When aluminum oxyfluoride (space group Pmmn, no. 59) is calculated with DFT-r2SCAN, the formation enthalpy is -3.49 eV/atom.

When cubic perovskite strontium manganite (start: r²SCAN) is calculated with spin-polarised G0W0 from r2SCAN, the energy of the lowest unoccupied d state above the CBM (G0W0 from r2SCAN) is 0.00 eV.

We ran DFT-HSE06 on Ba2LaBiO6 (space group R-3) and found that its calculated Eg is 3.63 eV. Experimentally, Ba2LaBiO6 (C2/m) has a band gap of 1.6 eV (optical absorption).

We ran r2SCAN+rVV10 on NaCa₂N₆ (space group I4/mmm, no. 139) and found that its volumetric mass density is 2.78 g/cm³, its decomposition energy (negative if stable) is 29 meV per atom, its crystal binding energy relative to isolated atoms is 4.32 eV/atom and its density of states at the Fermi level is 0.49 per eV per atom.

When ThCo3Cu2 (space group Amm2) is calculated with DFT-r2SCAN, the volumetric mass density is 10.16 g/cm³, the decomposition energy (negative if stable) is 21 meV per atom, the crystal binding energy relative to isolated atoms is 4.73 eV/atom and the density of states at the Fermi level is 0.72 per eV per atom.

When TlRuO₃ (space group R3̄c, no. 167) is calculated with DFT-r2SCAN, the net spin moment is 0.00 μB/atom.

When MnTcI₂Br₄ (space group C2, no. 5) is calculated with r2SCAN+U, the V/N is 33.5 A^3/atom.

When I-gold(I) bromide (space group I4₁/amd, no. 141) is calculated with r2SCAN+D4, the V/N is 28.4 A^3/atom. Experimentally, it has a volume of 27.85 Å³/atom (diffraction).

We ran DFT-PBE on CaAu (space group Pm3̄m, no. 221) and found that its formation enthalpy is -0.79 eV/atom.

When ThCo₂Zn₂ (space group I4/mmm, no. 139) is calculated with DFT-r2SCAN, the formation enthalpy is -0.13 eV/atom.

When La₂PdIn₈ (space group P4/mmm, no. 123) is calculated with DFT-r2SCAN, the volumetric mass density is 7.70 g/cm³, the decomposition energy (negative if stable) is -11 meV per atom, the crystal binding energy relative to isolated atoms is 3.41 eV/atom and the density of states at the Fermi level is 0.43 per eV per atom.

We ran DFT-HSE06 on Lu2TeO6 (space group P-31c) and found that its calculated Eg is 5.04 eV.

We ran r2SCAN+rVV10 on Cs₃Y₇Se₁₂ (space group Pnnm, no. 58) and found that its V/N is 31.4 A^3/atom.

We ran r2SCAN with spin-orbit coupling, self-consistent on Li₃Cr₃Te₄I₄ (space group R3m, no. 160) and found that its MAE per unit volume K in r2SCAN with self-consistent spin-orbit coupling is -2.29 MJ/m³ and its MAE per magnetic atom (r2SCAN, self-consistent) is -1.944 meV.

We ran r2SCAN+rVV10 on β-calcium nitride and found that its formation enthalpy is -0.98 eV/atom. In experiments on Ca3N2 (Ia-3), the formation enthalpy is -431 kJ/mol (298 K, Barin thermochemical tables).

We ran DFT-r2SCAN on LiPd6B (space group R-3) and found that its V/N is 14.0 A^3/atom.